Formula, Space group, Case, Method, Remark, Result, observed
S6Sn2Zr, C2/m, -, PBE+D3(BJ), -, hole mass (harmonic mean over directions) 0.527 m_e, -
NiPdSi2 (110), Pmm2, film thickness 9.1 Å, LDA, -, density of states within about 0.2 eV of the Fermi level 0.257 states/eV per atom, -
GeN4Si2, Pm, "neutral nitrogen monovacancy (V_N) (site 6 of 8), simulation box of 28 atoms", PBE, "doubtful: the moment doesn't fit the electron count, so bands are partly filled on this k-mesh", net spin moment of the cell 0.500 μB; largest spin moment on one atom 0.292 μB, -
Cs2FH, R-3m, "neutral cesium monovacancy (V_Cs), simulation box of 28 atoms", PBEsol, -, net spin moment of the cell 1 μB; largest spin moment on one atom 0.047 μB, -
HfO8TiZr2, I-4, -, r²SCAN, -, lattice constant a 5.031 Å; lattice constant c 10.45 Å, -
Pb3Pt4SnTi4, P-43m, -, MACE-MPA-0 (machine-learned potential), -, formation energy -0.58 eV/atom, -
ordered LiCl0.6Br0.4, R-3m, -, PET-MAD-S 1.6+D3(BJ) (machine-learned potential), -, lowest optical phonon at the zone centre (negative if imaginary) 50.58 cm⁻¹, -
AsB2Sb, R3m, "phosphorus substituting for arsenic (P_As), on 1 of 16 sublattice sites", PBE+D3(BJ), -, theoretical widest gap near the Fermi level 0.722 eV; theoretical gap between filled and empty levels 0.722 eV, -
BiNaO6Sr3, R-3c, -, SevenNet-0+D3(BJ) (machine-learned potential), -, formation energy -2.27 eV/atom, -
BiBr6Sb, R3, "2D form, thickness of 2 layers", PBE+D3(BJ), -, ionization potential 6.71 eV, -
selenium, Pm-3m, -, PBE+D3, -, bulk modulus 78 GPa, "Se (P3121): bulk modulus 7.9 GPa (298 K, isothermal, crystalline)"
ThCr2Si2-type BaRu2As2, I4/mmm, "(101) surface, 3.9 Å film", LDA, doubtful: the gap is so narrow that the bands may be crossed or inverted, theoretical band gap 0.06 eV, "bulk BaRu2As2 (I4/mmm): band gap 0 eV (metallic, no gap)"
Sc4AlGaN6, C2/m, -, r2SCAN+D3(BJ), -, volume 10.5 Å³/atom, -
B2CoFe3, Fmm2, -, PBE, -, volume 8.9 Å³/atom, -
strontium magnesium tungstate (100), I4/m, film thickness 8.3 Å, LDA, -, theoretical smallest direct gap 1.691 eV, "bulk Sr2MgWO6 (I4/m): optical gap 3.6 eV (onset of absorption, approximate)"
ordered AlP0.8As0.2 (100), I-4, film thickness 4.4 Å, HSE06, -, theoretical smallest direct gap 1.602 eV, -
AgAl, P-6m2, "neutral aluminum-on-silver antisite defect (Al_Ag), simulation box of 36 atoms", PBEsol, -, density of states within about 0.4 eV of the Fermi level 0.287 states/eV per atom, -
HfTi3O8, Immm, -, r²SCAN, -, volume 10.9 Å³/atom, -
NiSi2Zr (100), Pmn21, film thickness 9.7 Å, PBE, -, surface energy 1.33 J/m2, -
NiSi2Ti, Pmn21, -, PBE, -, formation energy -0.55 eV/atom, -
Cd3S2Se (11-20), P3m1, film thickness 8.5 Å, PBE, -, electron affinity 4.36 eV, -
Ni2GaAl2, P3m1, "(11-20) surface, 6.0 Å film", SevenNet-0 (machine-learned potential), -, surface energy 1.13 J/m2, -
1T-palladium ditelluride (10-10), -, film thickness 10.6 Å, PBE, -, mean distance to the nearest neighbour 2.676 Å; distance between the film's outermost nuclei 9.276 Å; shortest distance between two atoms 2.673 Å, -
chalcopyrite copper gallium sulfide, -, -, PBE, -, density 4.294 g/cm³; mean distance to the nearest neighbour 2.311 Å; lattice constant a 5.361 Å; lattice constant c 10.62 Å; mean distance from Ga to its 4 nearest neighbours 2.321 Å, "density 4.35 g/cm³ (chalcopyrite), a = 5.356, c = 10.483 Å"
Li2NbO6Ta, R3, -, MACE-MPA-0+D3(BJ) (machine-learned potential), -, energy of mixing from LiNbO3 and LiTaO3 in the R3c structure -6.308 meV/atom, -
Cd2Te3Zn (110), Cmc21, film thickness 8.8 Å, HSE06@PBE, -, ionization potential 5.84 eV, -
MgZn3O4, P3m1, -, rigid-ion Morse (force field), -, volume 11.7 Å³/atom, -
TiGeSi2N4O2, P1, -, MACE-MPA-0+D3(BJ) (machine-learned potential), -, bulk modulus 56 GPa, -
A15 niobium-germanium, -, -, r²SCAN, doubtful, density of states within about 0.4 eV of the Fermi level 0.993 states/eV per atom, -
Ba2O6ScTa, P4/mmm, "chlorine substituting for oxygen (Cl_O) (next to 1 Ta), on 1 of 24 sublattice sites", HSE06+D3(BJ)-ATM, -, theoretical widest gap near the Fermi level 2.192 eV; theoretical gap between filled and empty levels 0.000 eV, "undoped Ba2O6ScTa (Fm-3m): band gap 4.66 eV (powder, diffuse reflectance)"
Sc2In2GaN5, R3m, "S substituting for N (next to 3 In and 3 Sc), 1 in 20", MACE-MPA-0 (machine-learned potential), -, substitution energy 1.43 eV, -
Cu2GaInO4 (10-10), P-3m1, film thickness 8.2 Å, rSCAN, -, ionization potential 5.10 eV, -